DFT results

1. Na3Mg2Cd4P5 (space group R-3m, No. 166): r²SCAN mean atomic volume 22.4 Å3/atom
2. Cs2NaI3 (space group Pnma): HSEsol mean atomic volume 48.3 Å3/atom
3. TlI7 (space group P4/mbm, No. 127): r2SCAN+rVV10 mean atomic volume 40.5 Å3/atom
4. Ba3HfRe2O9 (space group P4/mmm, No. 123): r²SCAN mean atomic volume 13.7 Å3/atom
5. Mn2Ni2Be (space group I4/mmm, No. 139): r2SCAN+rVV10 mean atomic volume 10.8 Å3/atom
6. Fe2O3 (space group R-3): r2SCAN+U mean atomic volume 10.7 Å3/atom [experimental value: Fe2O3 (R-3c): volume 10.06 Å³/atom (diffraction)]
7. Pa2Rh2In (space group P4/mbm): r²SCAN mean atomic volume 21.1 Å3/atom
8. SrZrO3 (strontium zirconium trioxide) (space group Pnma, No. 62): GGA-PBE mean atomic volume 14.1 Å3/atom [experimental value: volume 13.79 Å³/atom (diffraction)]
9. CuBO3 (space group R-3c, No. 167): r²SCAN mean atomic volume 8.5 Å3/atom
10. LiAcSe2 (space group P3m1, No. 156): r2SCAN+rVV10 mean atomic volume 30.5 Å3/atom
11. K2Cd(N3)4 (space group I-4, No. 82): r²SCAN mean atomic volume 17.7 Å3/atom
12. Fe2(PO4)F3 (space group C2, No. 5): GGA-PBE mean atomic volume 21.4 Å3/atom
13. ScCo3BeB (space group P6/mmm, No. 191): GGA-PBE mean atomic volume 10.9 Å3/atom
14. Cs2AgMnCl6 (space group Fm-3m, No. 225): r2SCAN+rVV10 mean atomic volume 26.1 Å3/atom
15. WF3 (space group Fd-3m): r2SCAN+U mean atomic volume 21.5 Å3/atom
16. NbB (niobium monoboride) (space group Pnma, No. 62): r²SCAN mean atomic volume 11.4 Å3/atom [experimental value: NbB (Cmcm): volume 11.39 Å³/atom (diffraction)]